## Mo2S3Se in Imm2
optB88-vdW results
calculated E_gap: 0.00 eV
measured: Mo2S3Se (alloy, P63/mmc): optical gap 1.79 eV (1 layer, photoluminescence)

## Br6Li2SbTl in R-3
DFT (LDA) results
calculated E_gap: 2.02 eV

## Mg5Se4Te in Immm
MGGAC results
calculated E_gap: 2.07 eV

## B2Ga4PSb5 in P3m1
r2SCAN0 results
remark: doubtful
calculated E_gap: 0.99 eV